Calculated properties

formula & space group & case & theory & remark & result & experiment \\
\hline
Ga2AlAs3 & P3m1 & (11-20) surface, 4.0 Å film & PBEsol & - & ionization energy 5.39 eV & - \\
Janus SnSSe & - & 2D sheet, 1 layer & HSE06@PBE & doubtful & electron affinity χ 5.16 eV & - \\
Hf2MgCaP4 & P4/mmm & neutral Ca antisite on the Hf site (Ca_Hf), 64-atom cell, from the pure elements & r²SCAN & doubtful & ΔEf 0.75 eV & - \\
(100)-oriented PbBr2 surface & P4_2/mnm & 17.6 Å film & HSE06@PBE & doubtful: the step to a band edge, which was taken from another method's bands, may not hold here & calculated lowest direct bandgap 3.567 eV & bulk PbBr2 (Pnma): optical gap 3.97 eV (8 K, polarized reflectance) \\
ZrSiO4 & I41/amd & (110) surface, 7.0 Å film & LDA & - & E_surf 1.52 J/m^2 & - \\
GaScN2 & R3m & (11-20) surface, 8.3 Å film & PBEsol & - & average nearest-neighbor distance ⟨dNN⟩ 1.949 Å; geometric slab thickness excluding atomic radii 6.809 Å; shortest interatomic distance d_min 1.855 Å & - \\
(100)-oriented marcasite-type CuSe2 surface & - & 12.7 Å film & PET-OMat-S (machine-learned potential) & - & E_surf 0.39 J/m^2 & - \\
Au2In2SnSb & Amm2 & - & r²SCAN & - & mass per unit volume 9.622 g cm⁻³; average nearest-neighbor distance ⟨dNN⟩ 2.861 Å; a-axis lattice constant 4.725 Å; length of lattice vector b 9.489 Å; length of lattice vector c 13.30 Å; avg. distance from Sn to its 4 NNs 2.908 Å & - \\
(11-20)-oriented CuCo surface & P-6m2 & 6.1 Å film & PBEsol & - & D(E) averaged from about 0.2 eV below to about 0.2 eV above EF 1.136 states/eV per atom; electron spin polarization in an energy window around EF -72.36 %; maximum local spin moment 1.833 μB & - \\
(10-11)-oriented anti-CdI2-type Ti2O surface & - & 11.4 Å film & PBE & - & E_vac − EF 3.47 eV & - \\
NbTaN & P31m & O atom occupying a N lattice site (O_N) (site 2 of 2), 1 in 9 & r²SCAN & - & D(E) averaged from about 0.4 eV below to about 0.4 eV above EF 0.402 states/eV per atom & - \\
Al2NP & R3m & (11-20) surface, 3.4 Å film & PBEsol & - & E_surf 0.53 J/m^2 & - \\
rock-salt MgSe & - & - & LDA & - & average volume per atom 20.2 A^3/atom & - \\
Zn3Mg2S5 & Cm & neutral vacant S site (Vac_S) (site 5 of 5), 30-atom cell, from the pure elements & MACE-MPA-0 (machine-learned potential) & - & ΔEf 4.01 eV & - \\
AgLa3GeS7 & P6_3 & neutral vacant S site (Vac_S) (site 3 of 3), 24-atom cell, from the pure elements & revPBE+D3(BJ) & - & ΔEf 2.24 eV & - \\
ScSbSeTe2 & Cm & - & PBE+D3(BJ) & - & mean interlayer spacing ⟨d⟩ 9.857 Å & - \\